| Crystal | Space group | Case | Theory | Result | expt. |
|---|---|---|---|---|---|
| Al2AsP | P-4m2 | -0.5% uniaxial strain along [110] | PBE | lattice parameter a 3.965 Å; unit cell dimension c 5.625 Å; density 3.001 g cm⁻³; mean nearest-neighbour (NN) spacing 2.416 Å; minimum distance from Al to its nearest neighbors 2.402 Å; d_max from Al to its first coordination shell 2.461 Å | - |
| β-Pb3P2O8 | R-3m | (11-20)-plane biaxial strain: +1% | rev-vdW-DF2 | lattice parameter a 5.519 Å; unit cell dimension c 20.46 Å; density 7.571 g cm⁻³; mean nearest-neighbour (NN) spacing 1.764 Å; minimum distance from Pb to its nearest neighbors 2.383 Å; d_max from Pb to its first coordination shell 2.614 Å | unstrained Pb3P2O8 (low-temperature monoclinic, C2/c): density = 7.38 g/cm³ (single crystal, directly measured density) |
| Ga3PAs2 | P3m1 | at 4 GPa | PBE | lattice parameter a 3.921 Å; unit cell dimension c 19.42 Å; density 5.011 g cm⁻³; mean nearest-neighbour (NN) spacing 2.396 Å; minimum distance from P to its nearest neighbors 2.355 Å; d_max from P to its first coordination shell 2.385 Å | - |
| ordered InTe0.5Se0.25S0.25 | P3m1 | - | PBE+D3(BJ) | lattice parameter a 4.132 Å; unit cell dimension c 16.83 Å; density 5.509 g cm⁻³; mean nearest-neighbour (NN) spacing 2.717 Å; minimum distance from Se to its nearest neighbors 2.678 Å; d_max from Se to its first coordination shell 2.678 Å | - |
| ordered In0.4Al0.6As0.8Sb0.2 | R3m | under uniaxial strain of +1.6% in the [11-20] direction | PBEsol | lattice parameter a 4.201 Å; unit cell dimension c 51.23 Å; density 4.609 g cm⁻³; mean nearest-neighbour (NN) spacing 2.509 Å; minimum distance from Al to its nearest neighbors 2.450 Å; d_max from Al to its first coordination shell 2.625 Å | - |
| ordered Hf0.25Zr0.25Ti0.5Si | Pm | - | PBEsol | lattice parameter a 5.119 Å; cell parameter along the b axis 3.689 Å; unit cell dimension c 6.707 Å; density 6.265 g cm⁻³; mean nearest-neighbour (NN) spacing 2.522 Å; interaxial angle β in the conventional cell 91.14 degrees | - |
| YMnCo | Imma | - | PBEsol | lattice parameter a 5.066 Å; cell parameter along the b axis 5.198 Å; unit cell dimension c 6.920 Å; density 7.391 g cm⁻³; mean nearest-neighbour (NN) spacing 2.633 Å; minimum distance from Co to its nearest neighbors 2.507 Å | - |
| tiemannite (mercury selenide) | - | 0.5 GPa | PBEsol | lattice parameter a 6.112 Å; density 8.135 g cm⁻³; mean nearest-neighbour (NN) spacing 2.646 Å; minimum distance from Hg to its nearest neighbors 2.646 Å; d_max from Hg to its first coordination shell 2.646 Å; relative volume change -0.938 % | HgSe (F-43m) at ambient pressure: a = 6.08 Å; HgSe (sphalerite, F-43m) at ambient pressure: density = 8.25 g/cm³ |